DFT results

triclinic Ba2CaHf3KO12Ta (P1, No. 1) (temperature: 300) was studied in r²SCAN, where its phonon thermal conductivity along the c axis at 300 K from r2SCAN Boltzmann transport calculations equals 1.99 W/(m·K). Within r²SCAN, orthorhombic AlMgO4Rh (Imma, No. 74) (temperature: 300, grain: 20) is found to have a phonon thermal conductivity along the c axis at 300 K from r2SCAN Boltzmann transport calculations of 44.07 W/(m·K). Within r²SCAN, orthorhombic Cs2O3Sn (Cmcm, No. 63) (temperature: 300) is found to have a phonon thermal conductivity along the c axis at 300 K from r2SCAN Boltzmann transport calculations of 2.28 W/(m·K). cubic BiCoTh (F-43m, No. 216) (temperature: 300) was studied in r²SCAN, where its phonon thermal conductivity along the c axis at 300 K from r2SCAN Boltzmann transport calculations equals 11.92 W/(m·K). monoclinic Ag5Ba2S6Y (C2/m, No. 12) was studied in r²SCAN, where its phonon thermal conductivity along the c axis at 300 K from r2SCAN Boltzmann transport calculations equals 0.51 W/(m·K). Within r²SCAN+rVV10, monoclinic STe5 (C2, No. 5) (temperature: 300) is found to have a phonon thermal conductivity along the c axis at 300 K from r2SCAN Boltzmann transport calculations of 2.01 W/(m·K). Within r²SCAN, monoclinic GaO3Sc (C2/m, No. 12) (temperature: 300, grain: 20) is found to have a phonon thermal conductivity along the c axis at 300 K from r2SCAN Boltzmann transport calculations of 18.36 W/(m·K). monoclinic GaGeN3Zn (P2_1, No. 4) (temperature: 300) was studied in r²SCAN, where its phonon thermal conductivity along the c axis at 300 K from r2SCAN Boltzmann transport calculations equals 74.88 W/(m·K). orthorhombic GeSbSe (Pnna, No. 52) (temperature: 300) was studied in r²SCAN+rVV10, where its phonon thermal conductivity along the c axis at 300 K from r2SCAN Boltzmann transport calculations equals 0.56 W/(m·K). RbUSbO6 (P41) (temperature: 300) was studied in r²SCAN, where its phonon thermal conductivity along the c axis at 300 K from r2SCAN Boltzmann transport calculations equals 1.12 W/(m·K). Within r²SCAN, cubic Ba2O12Si3Te2 (P2_13, No. 198) (temperature: 300) is found to have a phonon thermal conductivity along the c axis at 300 K from r2SCAN Boltzmann transport calculations of 1.36 W/(m·K). Measurements on TiO2 (P42/mnm) find a thermal conductivity of 9.3 W/(m K) (along c, 295 K, time-domain thermoreflectance). TiO2 (C2/m) (temperature: 300) was studied in r²SCAN, where its phonon thermal conductivity along the c axis at 300 K from r2SCAN Boltzmann transport calculations equals 4.23 W/(m·K). When GeO2 (P42/mnm) is measured, the thermal conductivity is 52.9 W/(m K) (film, 1100 nm, along c, 300 K, time-domain thermoreflectance). Within r²SCAN, rutile GeO2 (temperature: 300) is found to have a phonon thermal conductivity along the c axis at 300 K from r2SCAN Boltzmann transport calculations of 62.23 W/(m·K). tetragonal Be2GeO4 (I-42d, No. 122) (temperature: 300) was studied in r²SCAN, where its phonon thermal conductivity along the c axis at 300 K from r2SCAN Boltzmann transport calculations equals 48.53 W/(m·K) and its relative increase in r²SCAN κ_lat at T = 300 K on removing phonon-isotope scattering equals 8.4 %. Within r²SCAN, rhombohedral In5O12Sc3 (R-3, No. 148) (temperature: 300) is found to have a phonon thermal conductivity along the c axis at 300 K from r2SCAN Boltzmann transport calculations of 8.78 W/(m·K). Within r²SCAN+rVV10, trigonal CaCo2NiO6 (P-31m, No. 162) (temperature: 300) is found to have a phonon thermal conductivity along the c axis at 300 K from r2SCAN Boltzmann transport calculations of 8.98 W/(m·K). Within r²SCAN+rVV10, monoclinic Cs2GaInTe4 (C2/c, No. 15) (temperature: 300) is found to have a phonon thermal conductivity along the c axis at 300 K from r2SCAN Boltzmann transport calculations of 0.19 W/(m·K). Within r²SCAN, Li3HTe (Pm-3m) (temperature: 300) is found to have a phonon thermal conductivity along the c axis at 300 K from r2SCAN Boltzmann transport calculations of 2.16 W/(m·K). rhombohedral AuO2Sc (R-3m, No. 166) (temperature: 300) was studied in r²SCAN, where its phonon thermal conductivity along the c axis at 300 K from r2SCAN Boltzmann transport calculations equals 21.60 W/(m·K). Within r²SCAN+D4, tetragonal IOTm (P4/nmm, No. 129) (temperature: 300) is found to have a phonon thermal conductivity along the c axis at 300 K from r2SCAN Boltzmann transport calculations of 0.54 W/(m·K). tetragonal As2Cd2Mg (P4_2/nmc, No. 137) (temperature: 300) was studied in r²SCAN+rVV10, where its phonon thermal conductivity along the c axis at 300 K from r2SCAN Boltzmann transport calculations equals 1.13 W/(m·K). tetragonal Ag2AuTaTe4 (P-42m, No. 111) (temperature: 300) was studied in r²SCAN+rVV10, where its phonon thermal conductivity along the c axis at 300 K from r2SCAN Boltzmann transport calculations equals 2.67 W/(m·K). In the lab, O7Si2Y2 (C2/m) shows a thermal conductivity of 6.3 W/(m K) (polycrystal, 295 K, steady-state thermoreflectance). Within r²SCAN, β-O7Si2Y2 (temperature: 300) is found to have a phonon thermal conductivity along the c axis at 300 K from r2SCAN Boltzmann transport calculations of 8.29 W/(m·K). Within r²SCAN, CsHgAlTe3 (C2/c) (temperature: 300) is found to have a phonon thermal conductivity along the c axis at 300 K from r2SCAN Boltzmann transport calculations of 0.17 W/(m·K). Within r²SCAN+rVV10, chalcopyrite As2BeGe (temperature: 300, grain: 20) is found to have a phonon thermal conductivity along the c axis at 300 K from r2SCAN Boltzmann transport calculations of 45.87 W/(m·K). trigonal AlAsGe2Si2 (P3m1, No. 156) (temperature: 300) was studied in r²SCAN, where its phonon thermal conductivity along the c axis at 300 K from r2SCAN Boltzmann transport calculations equals 64.23 W/(m·K) and its relative increase in r²SCAN κ_lat at T = 300 K on removing phonon-isotope scattering equals 22.4 %. Experimentally, FeSe2 (Pnnm) has a thermal conductivity of 7.96 W/(m K) (polycrystal, 99.7% dense, 300 K, less the electrons' part, laser flash). Within r²SCAN, FeSe2 (Pa-3) (temperature: 300) is found to have a phonon thermal conductivity along the c axis at 300 K from r2SCAN Boltzmann transport calculations of 19.60 W/(m·K) and a relative increase in r²SCAN κ_lat at T = 300 K on removing phonon-isotope scattering of 20.5 %. Within r²SCAN, cubic BaHfKNbO6 (F-43m, No. 216) (temperature: 300) is found to have a phonon thermal conductivity along the c axis at 300 K from r2SCAN Boltzmann transport calculations of 7.50 W/(m·K). Within r²SCAN, Mg4ZnSeS4 (R3m) (temperature: 300, grain: 20) is found to have a phonon thermal conductivity along the c axis at 300 K from r2SCAN Boltzmann transport calculations of 7.05 W/(m·K). cubic AuTiTl (F-43m, No. 216) (temperature: 300) was studied in r²SCAN, where its phonon thermal conductivity along the c axis at 300 K from r2SCAN Boltzmann transport calculations equals 8.29 W/(m·K). Measurements on MgO (Fm-3m) find a thermal conductivity of 53 W/(m K) (300 K, time-domain thermoreflectance). Within r²SCAN, rock-salt MgO (temperature: 300, grain: 20) is found to have a phonon thermal conductivity along the c axis at 300 K from r2SCAN Boltzmann transport calculations of 58.26 W/(m·K). cubic AlBe4Ir (F-43m, No. 216) (temperature: 300, grain: 20) was studied in r²SCAN+rVV10, where its phonon thermal conductivity along the c axis at 300 K from r2SCAN Boltzmann transport calculations equals 30.30 W/(m·K).